DFT results

formula & space group & system & functional & computed energy band gap [eV] & lab value \\
\hline
zinc metaarsenite & #135 & - & r²SCAN & 3.37 & - \\
barium pyrosulfate & #2 & - & HSE & 7.35 & - \\
Ag2YBiS4 & R-3m & - & HSE & 1.45 & - \\
MgZnTi2O6 & R3 & - & HSE & 5.05 & - \\
Li$_3$Fe$_5$S$_8$ & #1 & - & r²SCAN & 0.17 & - \\
Fr$_4$TlBr$_5$ & #166 & - & HSE & 3.92 & - \\
MgReH$_9$ & #146 & - & HSE & 6.02 & - \\
NpB$_2$O$_6$ & #5 & - & r²SCAN+rVV10 & 1.10 & - \\
KNi$_2$Te$_2$ & #139 & - & LDA & 0.00 & - \\
CdHfF$_6$ & #148 & - & r²SCAN+U & 6.58 & - \\
gallium niobate & #30 & - & HSE & 4.71 & - \\
BaCuSi2O6 & Fmmm & - & r²SCAN & 1.89 & - \\
LiSrAgTe$_2$ & #10 & - & DD-r²SCANH with spin-orbit coupling & 2.67 & - \\
Sr$_3$CuAu$_2$As$_3$ & #63 & - & HSE & 0.00 & - \\
SnBrCl & Pnma & - & GGA-PBE & 2.67 & - \\
K$_2$HgTe$_4$ & #122 & - & r²SCAN & 1.21 & - \\
indium oxybromide & #59 & - & HSE & 3.32 & - \\
NaTlTeSe$_2$ & #36 & - & HSE & 0.98 & - \\
YPaBr$_8$ & #8 & - & HSE & 2.54 & - \\
Ba$_3$PtC$_2$ & #148 & - & HSE & 0.00 & - \\
half-Heusler TaIrSn & - & start: r²SCAN & GW (G₀W₀@r²SCAN) & 1.35 & optical gap = 2.4 eV (diffuse reflectance) \\
Mn$_3$FeSe$_5$ & #8 & - & r²SCAN & 0.00 & - \\
Hg$_3$S$_2$Cl$_2$ & #21 & - & HSE & 3.29 & Hg3S2Cl2 (I213): optical gap = 3.2 eV \\
PdHfS3 & C2/m & - & r²SCAN & 0.00 & - \\